Experimentally, unstrained GaN (P63mc) has a highest zone-centre phonon of 692 cm⁻¹ (300 K, inelastic x-ray scattering). wurtzite gallium nitride in P63mc, hexagonal (-0.75% (0001) biaxial strain) was studied in PBEsol (remark: without LO-TO splitting), where its ω_max(Γ) equals 684 cm-1.
barium hexafluorogermanate in R-3m, rhombohedral was studied in PBEsol (remark: without LO-TO splitting), where its ω_max(Γ) equals 600 cm-1.
RbN3 in P4/mmm (-1.5% biaxial strain in the (100) plane) was studied in PBEsol, where its energy difference ΔE with respect to the unstrained lattice equals 1.840 meV per atom and its average in-plane stress (tensile positive) equals -0.913 GPa.
InCu2Sn in P-6m2, hexagonal was studied in PET-OMat-S (machine-learned potential), where its single-crystal elastic constant C44 equals 35.03 GPa, its polycrystalline Poisson's ratio ν (Hill average) equals 0.368, its isotropic aggregate VP equals 3.583 km s⁻¹, its polycrystalline transverse sound velocity equals 1.638 km s⁻¹ and its Debye temperature from elastic wave velocities equals 205.2 K.